When WCrCN (I-4m2) (at 6 GPa) is calculated with PBEsol, the volumetric strain is -1.772 %.

We ran MACE-MPA-0 (machine-learned potential) on BaAuInAs2 (P3m1) (+3% [0001] uniaxial strain, lateral dimensions fixed) (remark: without LO-TO splitting) and found that its highest Γ-point phonon frequency is 150 cm-1.

We ran r2SCAN+D3(BJ) on ordered HfSSe0.5Te0.5 (Cm) (strained +0.75% in shear between [010] and [100]) and found that its calculated E_g is 0.00 eV.

We ran revPBE on RuCo2NiSi8 (C2/m) (-0.5% equibiaxial strain in (010)) (remark: doubtful: the average over energy may be far from the value at the Fermi level itself, and can even change the other way) and found that its D(E) averaged from about 0.4 eV below to about 0.4 eV above E_F is 0.389 states/eV per atom.

We ran PBEsol on ordered Mg0.5Zn0.5Se (R-3m) (+2% [0001] uniaxial strain, lateral dimensions fixed) and found that its lowest optical-branch frequency at the BZ center (negative for an imaginary mode) is 47.33 cm-1.

We ran PET-MAD-S 1.6 (machine-learned potential) on CsCl-type CuZr ((111) in-plane biaxial strain of +2%, no out-of-plane cell relaxation) and found that its ΔE vs. the undeformed cell is 10.16 meV atom⁻¹ and its average in-plane stress (tensile positive) is 4.558 GPa.

We ran PBE on Ag3Cu3Sn2 (Pm) (+2% [001] uniaxial strain) and found that its longest Ag bond length in the first coordination shell is 3.137 Å and its average lateral strain is -0.727 %.

When TiOF2 (P4/mmm) (at 6 GPa) is calculated with PBE, the volume per atom is 13.7 A^3/atom.

When MnFe3 (R-3m) (+1% biaxial strain in the (11-20) plane) is calculated with PBEsol, the D(E) averaged from about 0.2 eV below to about 0.2 eV above E_F is 1.183 states/eV per atom, the mean Fermi speed is 2.654 10⁵ m/s, the spin polarization P close to the Fermi level is 51.98 %, the largest local spin magnetic moment μ_spin is 2.066 μ_B and the average in-plane stress (tensile positive) is 4.265 GPa.

We ran LDA on PbSiF6 (R-3) ((10-10) in-plane biaxial strain of +1%, no out-of-plane cell relaxation) (remark: doubtful) and found that its harmonic average of the effective mass of holes over crystal directions is 4.899 mₑ.

We ran WC on beta-brass (CuZn) (Pm-3m) and found that its heat of formation is -0.09 eV per atom. When it is measured, the formation enthalpy is -23.45 kJ/mol (β′, 298 K).

When GaSn11 (Cm) (-1.6% biaxial strain in the (001) plane) is calculated with PBE+D3(BJ), the D(E) averaged from about 0.4 eV below to about 0.4 eV above E_F is 0.461 states/eV per atom.

When CoAuSn8 (C222) is calculated with RPBE, the D(E) averaged from about 0.2 eV below to about 0.2 eV above E_F is 0.380 states/eV per atom.

When K2ZrWO6 (P4/mmm) (strained +1.5% in shear between [110] and [001]) is calculated with r2SCAN, the mean nearest-neighbour (NN) spacing is 2.129 Å, the shortest O–neighbor distance in the first coordination shell is 1.862 Å and the longest O bond length in the first coordination shell is 2.017 Å.

We ran AM05 on Na4SSe (P4/mmm) and found that its electron effective mass is 0.26 mₑ.

When hcp Ni (P63/mmc) (+1.6% uniaxial strain along [1-100]) is calculated with LDA, the D(E) averaged from about 0.2 eV below to about 0.2 eV above E_F is 2.009 states/eV per atom, the spin polarization P close to the Fermi level is -83.29 %, the largest local spin magnetic moment μ_spin is 0.678 μ_B, the ΔE vs. the undeformed cell is 2.486 meV atom⁻¹ and the tension-positive uniaxial stress is 4.529 GPa. When unstrained Ni (fcc, Fm-3m) is measured, the ordered moment is 0.6 μB (for Ni, 0 K, neutron diffraction).

We ran PET-OMat-S (machine-learned potential) on MnFeCo2Ni4 (C2/m) and found that its lowest optical-branch frequency at the BZ center (negative for an imaginary mode) is 116.0 cm-1.

When SnGeSi2O8 (Pmmm) is calculated with PBE0@PBE, the calculated direct gap E_g,dir is 4.405 eV.

We ran r2SCAN0 on ZnSiN2 (P3m1) and found that its calculated direct gap E_g,dir is 2.880 eV.

We ran r2SCAN on Al4PAs2Sb (Pmm2) (+3% biaxial strain in the (001) plane, other dimensions held) (remark: doubtful) and found that its harmonic average of the effective mass of holes over crystal directions is 0.384 mₑ.

We ran PET-OMat-S (machine-learned potential) on Fe6PdNi (P4/mmm) (remark: doubtful: it relaxed to a cell whose proportions differ from the given one's by over 8%) and found that its compression modulus is 145 GPa.

We ran PET-OMat-S (machine-learned potential) on Mo3CrN4 (P-6m2) (P3m1 ordering, 6% unlike pairs) and found that its polycrystalline transverse sound velocity is 4.824 km s⁻¹ and its Debye temperature from elastic constants is 747.4 K.

When MgRuAs2 (R3m) is calculated with PBE, the D(E) averaged from about 0.2 eV below to about 0.2 eV above E_F is 0.915 states/eV per atom and the mean Fermi speed is 3.292 10⁵ m/s.

We ran vdW-DF2 on beta-CsPbI3 and found that its volume per atom is 52.6 A^3/atom. As measured, CsPbI3 (Pnma) has a volume of 44.51 Å³/atom (295 K, diffraction).